Computed values

Q: What does DFT-PBE give for NbMoCSi (space group P3m1) (on the lattice of WMoCSi)?
A: The density of states within about 0.2 eV of the Fermi level is 0.709 states/eV per atom and the mean Fermi velocity is 2.699 10⁵ m/s.

Task: estimate the HSE06@PBE result for ordered Cd0.5Zn0.5Te (space group R3m, no. 160) (-3.6% biaxial strain in the (0001) plane, other dimensions held).
Answer: theoretical smallest direct gap 1.500 eV

Task: estimate the PBE+D3(BJ) result for GeMoP2F4 (space group Amm2).
Answer: mean electron effective mass 1.71 m_e

Task: estimate the SevenNet-l3i5 (machine-learned potential) result for IrNiCu2 (space group P4mm).
Answer: volume 12.5 Å³/atom

Q: What does DFT-PBE give for rutile tungsten(IV) oxide (space group P42/mnm, no. 136)?
A: The density is 10.63 g/cm³, the mean distance to the nearest neighbour is 1.980 Å, the lattice constant a is 4.995 Å, the lattice constant c is 2.701 Å and the mean distance from the W site to its 6 nearest neighbours is 2.032 Å.
Experimentally, WO2 (monoclinic, P21/c) has a density of 10.82 g/cm³ (X-ray density).

Q: What does PET-MAD-S 1.6 (machine-learned potential) give for Al4PAs2Sb (space group Pmm2, no. 25) (+2.4% uniaxial strain along [100])?
A: The energy relative to the unstrained cell is 3.881 meV/atom and the uniaxial stress, positive in tension is 2.176 GPa.

Q: What does DFT-PBE give for ZnCuO2 (space group P-4m2, no. 115) (+2% biaxial strain in the (001) plane)?
A: The volume is 12.0 Å³/atom.

Q: What does DFT-PBEsol give for PbZrO2Se (space group P4/mmm) (at 2.5 GPa)?
A: The volume is 18.2 Å³/atom.

Q: What does DFT-r2SCAN give for hexagonal-diamond Ge (space group P63/mmc) (remark: without LO-TO splitting)?
A: The highest zone-center phonon frequency is 297 cm-1.
When it is measured, the highest zone-centre phonon is 299 cm⁻¹ (4-layer polytype, powder, Raman).

Task: estimate the DFT-PBEsol result for SnPb6S7 (space group R-3, no. 148) (-3% uniaxial strain along [11-20], other dimensions held).
Answer: energy relative to the unstrained cell 7.083 meV/atom and uniaxial stress, positive in tension -3.126 GPa

Task: estimate the DFT-PBE result for L10 ZnPt (space group P4/mmm, no. 123) (-3.6% biaxial strain in the (001) plane).
Answer: lowest optical phonon at the zone centre (negative if imaginary) 139.8 cm⁻¹

Task: estimate the DFT-PBE result for MoHfCN (space group P3m1, no. 156).
Answer: formation energy -0.70 eV/atom